compound	space group	system	experiment	method	remark	volume per atom [Å3/atom]
CaRu2ZrO6	R32, rhombohedral	-	-	MACE-MPA-0 (machine-learned potential)	-	11.3
ThSbTe	P4/nmm, tetragonal	-2% biaxial strain in the (100) plane	-	r²SCAN	-	29.7
InCu3O2	R-3m, rhombohedral	-	-	PW91	-	16.5
PtAl3	Cmmm, orthorhombic	-	-	GGA-PBEsol	-	15.0
AlN	F-43m	-2% biaxial strain in the (111) plane	unstrained AlN (P63mc): volume 10.43 Å³/atom (diffraction)	PBE+D3(BJ)-ATM	-	10.1
Pb2HgSe3	Immm, orthorhombic	-	-	GGA-PBE	-	28.2
ordered Sc0.5Ga0.5N	P3m1, trigonal	-	-	GGA-PBE	-	13.2
ScMn2AlC	P4/mmm, tetragonal	no spin	-	LDA	-	12.1
Ti3Mo3Al2C4	P-3m1, trigonal	at 4 GPa	-	GGA-PBEsol	-	12.1
GeSi5N8	Pm	-	-	PET-MAD-S 1.6 (machine-learned potential)	-	10.7
Ru2AsS	Pmm2, orthorhombic	-	-	SevenNet-0 (machine-learned potential)	doubtful: it relaxed to a cell whose proportions differ from the given one's by over 8%	15.2
Na2H2SbCl	Pm	-	-	GGA-PBE	-	23.3
Ga4NSb3	P-4m2, tetragonal	-	-	GGA-PBEsol	-	23.3
rutile NbO2	P42/mnm	-	NbO2 (I41/a): volume 11.69 Å³/atom (diffraction)	GGA-PBE	-	12.0
Hf2CSi	Pmc21, orthorhombic	-	-	PET-OMAD-S (machine-learned potential)	-	13.9
PbSnSSe	Pmm2, orthorhombic	-0.75% biaxial strain in the (001) plane	-	optB86b-vdW	-	27.1
BaAl2ZrO6	R32, rhombohedral	-	-	PBEsol+U	-	10.7
Tc2Al	I4/mmm	-1.5% uniaxial strain along [001]	-	PET-OMAD-S (machine-learned potential)	-	13.7
sodium trisulfide	Cmc21, orthorhombic	-	-	r²SCAN	-	21.2
CuAl	Fd-3m, cubic	-	CuAl (C2/m): volume 14.03 Å³/atom (diffraction)	revPBE	-	14.3
ordered Hf0.25Zr0.75O2	Immm, orthorhombic	-	-	GGA-PBE	-	13.0
FeNi	R-3m	-	FeNi (P4/mmm): volume 11.49 Å³/atom (diffraction)	GGA-PBEsol	-	10.7
orthorhombic barium titanate	-	-	volume 12.87 Å³/atom (diffraction)	PBE+U	-	13.3
MoReS3Se	Pmm2, orthorhombic	-1.6% uniaxial strain along [010]	-	rev-vdW-DF2	-	18.0
NiCuAl2	Imm2, orthorhombic	-0.5% uniaxial strain along [001]	-	PET-MAD-S 1.6 (machine-learned potential)	-	12.7
ScVSi2	Pmc21	+4.5% uniaxial strain along [001]	-	GGA-PBE	-	15.7
CuPt-ordered GaP0.5As0.5	-	+1.6% uniaxial strain along [0001]	-	GFN1-xTB (tight binding)	-	23.4
RbAlBr4	P21/c, monoclinic	-	-	PET-OMat-S (machine-learned potential)	-	32.8
GeBiSbTe4	R3m, rhombohedral	-	-	rev-vdW-DF2	-	31.0
magnetite (iron(II,III) oxide)	Fd-3m, cubic	-	volume 10.50 Å³/atom (diffraction)	GGA-PBEsol	-	10.1
Mg3PAs	Pmm2, orthorhombic	+3% biaxial strain in the (001) plane	-	PET-OMat-S (machine-learned potential)	-	24.3
B4N3P	Amm2, orthorhombic	-	-	r²SCAN	-	7.3